First-principles data

Q: What does DFT-PBE give for Sn4GeSi3 (Pmm2) (-1.2% biaxial strain in the (010) plane)?
A: The average volume per atom is 28 Å³ per atom.

Q: What does DFT (r2SCAN) give for B2FeO6Pb2 (P21/c)?
A: The total magnetic moment per atom is 0.4 μ_B/atom.

Task: estimate the LAK result for CN3Ti4 (C2/m) (uniaxially strained by -0.8% along [100]).
Answer: DOS within ~0.2 eV of EF 0.352 states/eV per atom

Q: What does B3PW91 give for PbSSeSn (Pm)?
A: The theoretical minimum vertical band gap is 1.770 eV.

Q: What does DFT (r2SCAN) give for orthorhombic perovskite CaO3Ti (biaxially strained by +2% in the (001) plane, cell otherwise fixed) (remark: doubtful)?
A: The hole conductivity effective mass (directional harmonic mean) is 3.054 m_e.

Task: estimate the HSE06@PBE result for KSrCO3F (P-6m2).
Answer: theoretical E_gap 6.0 eV
As measured, it has an optical gap of 6.36 eV (single crystal, UV transmission cut-off wavelength).

Q: What does DFT (LDA) give for SnGeTe2 (Pm)?
A: The formation enthalpy is -0.1 eV atom⁻¹.

Task: estimate the PBE0 result for α-quartz-type FePO4 (P3121) (-1.5% biaxial strain in the (11-20) plane) (remark: not the ground state).
Answer: total magnetic moment per atom 0.8 μ_B/atom

Task: estimate the PBE+D3(BJ) result for NbMo3S8 (Imm2).
Answer: average volume per atom 17 Å³ per atom

Q: What does PBE+D3(BJ) give for Mo2SSe7W2 (Pm)?
A: The average volume per atom is 20 Å³ per atom.

Task: estimate the PBE+D3(BJ) result for AsBrCdHg (P3m1) (fixed CdHgAsCl cell).
Answer: DOS within ~0.2 eV of EF 0.122 states/eV per atom

Task: estimate the DFT (LDA) result for intermetallic BaMg14Ga (Amm2).
Answer: DOS within ~0.4 eV of EF 0.479 states/eV per atom

Q: What does DFT-PBE give for the barium zirconium titanium oxide Ba2ZrTiO6 (P4/mmm) (biaxially strained by +2% in the (001) plane, cell otherwise fixed)?
A: The theoretical E_gap is 2.1 eV.
Experimentally, unstrained Ba2ZrTiO6 (alloy, Pm-3m) has a band gap of 3.3 eV (diffuse reflectance).

Q: What does DFT-PBEsol give for FeLaO6SrTi (F-43m) (under uniaxial strain of +1.5% in the [111] direction, other dimensions fixed)?
A: The mean nearest-neighbor separation is 2.061 Å, the min. Sr–1NN distance is 2.701 Å and the maximum distance from Sr to its first-shell neighbors is 2.731 Å.

Task: estimate the TPSS result for the tantalum tungsten nitride TaWN2 (P4/mmm) (remark: doubtful: it includes the strain energy of another functional's geometry).
Answer: formation enthalpy -0.3 eV atom⁻¹

Q: What does DFT (LDA) give for the cobalt platinum silicide CoPtSi4 (R-3m) (fixed CoNiSi4 cell)?
A: The DOS within ~0.4 eV of EF is 0.179 states/eV per atom.

Task: estimate the rSCAN result for Te (Pm-3m) ((001) plane strained biaxially by +1%).
Answer: DOS within ~0.2 eV of EF 0.552 states/eV per atom, Fermi velocity averaged over the Fermi surface 15.74 10⁵ m/s and mean in-plane stress σ∥ (positive = tensile) 1.051 GPa

Q: What does optB86b-vdW give for the lanthanum lutetium aluminum oxide LaLuAl2O6 (I-42m)?
A: The CBM effective mass is 0.73 m_e.

Q: What does DFT-PBEsol give for γ-Ca2O4Si ((100) plane strained biaxially by +2%)?
A: The average volume per atom is 14 Å³ per atom.
In experiments on unstrained Ca2O4Si (Pnma), the volume is 14.02 Å³/atom (diffraction).

Task: estimate the DFT-PBEsol result for the lanthanum gallium aluminum oxide LaGa5Al2O12 (R3).
Answer: average volume per atom 10 Å³ per atom

Task: estimate the DFT-PBEsol result for 3R-AgO2Sc.
Answer: crystallographic density Dx 5.652 g/cm3, mean nearest-neighbor separation 2.064 Å, lattice parameter a 3.196 Å, cell parameter along the c axis 18.42 Å and average nearest-neighbor distance at the 6-coordinate Sc site 2.108 Å
When it is measured, a = 3.211, c = 18.538 Å (3-layer polytype, powder).

Q: What does DFT (r2SCAN) give for ordered W0.6Mo0.4Si2 (Fmmm) (remark: doubtful: it includes the strain energy of another functional's geometry)?
A: The formation enthalpy is -0.4 eV atom⁻¹.

Task: estimate the CHGNet 0.3.0 (machine-learned potential) result for CsCl-type InRh (Pm-3m).
Answer: average volume per atom 17 Å³ per atom
In experiments on it, the volume is 16.32 Å³/atom (diffraction).

Q: What does GW (G0W0@PBE) give for Zr3GeO8 (Amm2)?
A: The theoretical minimum vertical band gap is 4.339 eV.